DFT-LDA predicts that CuLa₄LiO₈ (Cmmm) (+0.8% uniaxial strain along [100]) has a volume per atom of 12.5 Å3/atom. As measured, unstrained CuLa4LiO8 (Cmmm) has a volume of 12.96 Å³/atom (diffraction).
HSE06 hybrid DFT gives Na2O (Pn-3m) a calculated energy gap of 1.77 eV.